DFT results

PET-OMat-S (machine-learned potential) run on trigonal AgCu₃Pt₂ (P3m1, #156) finished: ΔHf = -0.1 eV atom⁻¹
LDA run on tetragonal CsK₂O₄Sb (I-4, #82) (remark: doubtful) finished: hole eff. mass (directional harmonic avg.) = 2.198 m_e
r²SCAN run on monoclinic Nb₂O₈SrTi (C2/m, #12), in the SrGeNb₂O₈ lattice finished: calculated energy gap = 3.3 eV
PBEsol run on tetragonal SSeSn (I4₁md, #109), uniaxially strained by +1% along [110] finished: calculated minimum direct energy gap = 0.579 eV
LDA run on tetragonal BiCa₂Rb₂Sb (P4mm, #99), +3% uniaxial deformation along [100], cell otherwise fixed finished: strain energy Es = 4.052 meV/atom, σ_uniaxial (tensile > 0) = 1.173 GPa
r²SCAN run on Pb3HfTi2O9 (P4mm) finished: hole eff. mass (directional harmonic avg.) = 0.543 m_e
PBE0 run on trigonal ClFeLiO₆ (P312, #149) finished: volume = 10 Å³/atom
vdW-DF run on delafossite silver aluminium oxide (R-3m, #166), under an applied pressure of 12 GPa finished: volume = 11 Å³/atom [measured: AgAlO2 (P63/mmc) at ambient pressure: volume 11.09 Å³/atom (diffraction)]
r2SCAN+D3(BJ) run on rhombohedral BrHILa (R3m, #160) finished: volume = 28 Å³/atom
LDA run on AgIn2AsSe2 (I-4m2) finished: calculated energy gap = 0.0 eV
PET-OMat-S (machine-learned potential) run on hexagonal Co₅Ti (P-62m, #189) finished: ΔHf = -0.1 eV atom⁻¹
PET-MAD-S 1.6 (machine-learned potential) run on cubic Cu₃Sn (Pm-3m, #221) finished: wavenumber of the lowest-lying optical phonon at the Brillouin zone centre (negative if imaginary) = 112.2 1/cm
r2SCAN+D4 run on Ga4AlBN6 (R3) finished: hole eff. mass (directional harmonic avg.) = 0.708 m_e
r²SCAN run on tetragonal CoFe₂NiP₄Pd₄ (I-42m, #121) finished: density ρ = 8.601 g/cc, mean nearest-neighbour (NN) spacing = 2.225 Å, unit-cell edge length a = 5.089 Å, c-axis lattice parameter = 11.61 Å, mean bond length at the Co site for 4-fold coordination = 2.166 Å, mean bond length at the Ni site for 4-fold coordination = 2.232 Å
r²SCAN run on rhombohedral AsCdNTh (R-3m, #166), uniaxially strained by -0.75% along [11-20] finished: volume = 21 Å³/atom
rMS-RPBEl run on monoclinic CaMg₅Se₆ (Cm, #8) (remark: doubtful: it includes the strain energy of another functional's geometry) finished: alloy formation enthalpy from the F-43m parent compounds MgSe and CaSe = 15.83 meV/atom
PET-OMat-S+D3(BJ) (machine-learned potential) run on HP1-SiS2 (P21/c), +0.8% uniaxial strain along [010] finished: wavenumber of the lowest-lying optical phonon at the Brillouin zone centre (negative if imaginary) = 82.24 1/cm
PET-OMat-S+D3(BJ) (machine-learned potential) run on rhombohedral Al₅As₇Ga₂ (R3m, #160) finished: bulk modulus B0 = 71 GPa
r2SCAN+D3(BJ)-ATM run on LuGa4N5 (I4/m) finished: volume = 10 Å³/atom
HSE06 run on trigonal AsBeHSr (P3m1, #156) finished: ΔHf = -0.8 eV atom⁻¹
HSE06 run on RbYO2 (P63/mmc), on the lattice of CsYO2 finished: calculated minimum direct energy gap = 4.546 eV
r²SCAN run on HgCd3Se2Te2 (Amm2) finished: ΔHf = -0.5 eV atom⁻¹
HSE06 run on tetragonal GaRhSr (P4/nmm, #129), (001)-plane biaxial strain: +0.75% finished: volume = 25 Å³/atom
vdW-DF2 run on MgZnSi2P4 (Cm) finished: alloy formation enthalpy from the Cm parent compounds MgSiP₂ and ZnSiP₂ = 3.387 meV/atom
DD-r2SCANH run on rhombohedral AsBrSe (R3m, #160), in the SbSeBr lattice finished: calculated energy gap = 1.5 eV
SCAN+rVV10 run on trigonal F₆GeLiTl (P312, #149) finished: calculated minimum direct energy gap = 5.618 eV
HSE06 run on CaScCu2Ga2 (P-3m1) finished: bulk modulus B0 = 65 GPa
r²SCAN run on orthorhombic La₅Si (Cmmm, #65) (remark: doubtful: two programs disagree under PBEsol) finished: unit cell dimension b = 16.07 Å
PBEsol run on tetragonal ordered BaAl₂Si₁.₅Sn₀.₅ (P-4m2, #115) finished: bulk modulus B0 = 60 GPa
HSE06 run on L12-ordered CoNi₃, (001)-plane biaxial strain: +2.4%, cell clamped out of plane (remark: doubtful: the cells may be in different spin or electronic states, so their differences needn't come from the stated change) finished: wavenumber of the lowest-lying optical phonon at the Brillouin zone centre (negative if imaginary) = 191.6 1/cm
MACE-MPA-0 (machine-learned potential) run on rhombohedral ordered Mg₀.₄Cd₀.₆S₀.₈Te₀.₂ (R3m, #160) (remark: without LO-TO splitting) finished: highest-frequency Γ mode without LO–TO splitting = 337 1/cm
r2SCAN+D3(BJ)-ATM run on rhombohedral In₆Si₅ (R-3c, #167) finished: hole eff. mass (directional harmonic avg.) = 0.207 m_e